DFT results

Calculations on Cu<sub>2</sub>NiSe<sub>3</sub> (P-6m2) with GGA-PBEsol (remark: doubtful: the smearing may have much effect on the result) yield a largest on-site spin moment of 0.002 μ_B. Calculations on tetragonal zirconia with GW (G₀W₀@PBE) yield a calculated lowest direct band-gap energy E<sub>dir</sub> of 5.639 eV. In experiments on ZrO2 (tetragonal, P42/nmc), the smallest direct gap is 5.87 eV (film, nanostructure, 5 nm layers in Al2O3 nanolaminate, Al2O3 absorption subtracted, optical transmission and reflection). With r2SCAN0, we obtain for SnPtS2Se2 (Pm) a calculated lowest direct band-gap energy E<sub>dir</sub> of 1.874 eV. Calculations on Co3Ni2Si10 (C2/m) (-4.5% biaxial strain in the (001) plane, other dimensions held) with GGA-PBEsol yield an average nearest-neighbor distance of 2.219 angstrom, a smallest first-neighbour distance of cobalt of 2.210 angstrom and a distance from cobalt to the furthest atom in its first coordination sphere of 2.255 angstrom. With GGA-PBEsol, we obtain for HgZnSSe (P3m1) a volume of 23.9 Å^3/atom. With r2SCAN meta-GGA, we obtain for β-silicon nitride (biaxially strained by -1.6% in the (10-10) plane) an orientationally averaged electronic relative permittivity ε<sub>r</sub>,∞ of 3.999. Measurements on unstrained Si3N4 (P63/m) find an electronic permittivity of 4. With GGA-PBE, we obtain for thortveitite-type calcium pyroarsenate (C2/m) a calculated E<sub>g</sub> of 3.12 eV. With GGA-PBE, we obtain for nickel orthotellurate (Ni<sub>3</sub>TeO<sub>6</sub>) (R3) (remark: not the ground state) a largest on-site spin moment of 1.613 μ_B. Measurements on it find an ordered moment of 2.03 μB (for Ni, neutron powder diffraction). With DFT-LDA, we obtain for sodium ferrite (NaFeO<sub>2</sub>) (R-3m) (spin polarisation off) (remark: doubtful) an electronic density of states near the Fermi level (within about 0.4 eV) of 0.979 states/eV per atom. With GGA-PBE, we obtain for an ultrathin sheet of silicon tetrafluoride (SiF<sub>4</sub>) an average nearest-neighbor distance of 1.689 angstrom, a thickness between the outermost atoms of 3.217 angstrom, a length of lattice vector a of 3.619 angstrom and a mean bond length between the Si site and its 6 nearest neighbours of 1.742 angstrom. Calculations on TiMoCoAl (Pmmm) with r2SCAN+rVV10 yield a calculated E<sub>g</sub> of 0.00 eV. With r2SCAN meta-GGA, we obtain for tetragonal thallium indium ditelluride (I4/mcm) a calculated lowest direct band-gap energy E<sub>dir</sub> of 1.088 eV. Calculations on Tl<sub>2</sub>TeCl<sub>6</sub> (Fm-3m) (biaxially strained by +0.75% in the (001) plane) with SevenNet-0 (machine-learned potential) yield a volume of 31.3 Å^3/atom. When unstrained Tl2TeCl6 (Fm-3m) is measured, the volume is 28.68 Å³/atom (diffraction). With GGA-PBEsol, we obtain for Ta<sub>2</sub>W<sub>3</sub> (C2/m) a mean bond length between the Ta site and its 14 nearest neighbours of 2.953 angstrom. Calculations on alpha-antimony trioxide with r2SCAN+D3(BJ) yield a calculated lowest direct band-gap energy E<sub>dir</sub> of 3.643 eV. In the lab, Sb2O3 (Pccn) shows an optical gap of 3.32 eV (taking the transition as direct, at an unstated temperature, by diffuse reflectance, on a powder). With r2SCAN meta-GGA, we obtain for MoMnO<sub>4</sub> (Cmmm) a largest on-site spin moment of 3.759 μ_B. With GGA-PBEsol, we obtain for SnSi<sub>3</sub> (R3m) (biaxially strained by -1.5% in the (0001) plane) a calculated E<sub>g</sub> of 0.00 eV. With RPBE, we obtain for Ru<sub>2</sub>Ge<sub>3</sub> (I4/mmm) (remark: doubtful: it includes the strain energy of another functional's geometry) an enthalpy of formation of 0.01 eV atom⁻¹. Calculations on Ga3P2Sb (P3m1) with r2SCAN meta-GGA yield a compression modulus of 74 GPa. With GGA-PBE, we obtain for MnFe<sub>2</sub>Co<sub>4</sub>Ni<sub>5</sub> (Pmmm) (at a pressure of 4 GPa) an electronic density of states near the Fermi level (within about 0.4 eV) of 1.009 states/eV per atom, a spin polarization near E<sub>F</sub> of -11.78 % and a largest on-site spin moment of 2.698 μ_B. Calculations on PdNi<sub>3</sub>Si<sub>4</sub> (Pm) with GGA-PBEsol yield a volume of 12.5 Å^3/atom. With GGA-PBEsol, we obtain for Nb<sub>4</sub>As<sub>3</sub>P (C2) a volume of 16.7 Å^3/atom. Calculations on W2TeO9 (Cmmm) (-1.2% uniaxial strain along [001]) with PET-OMat-S (machine-learned potential) yield an energy relative to the unstrained structure of 3.787 meV/atom and a σ<sub>uniaxial</sub> (tensile > 0) of -6.705 GPa. Calculations on LaY<sub>2</sub>LuO<sub>6</sub> (Cm) with MACE-MPA-0 (machine-learned potential) yield a volume of 14.6 Å^3/atom.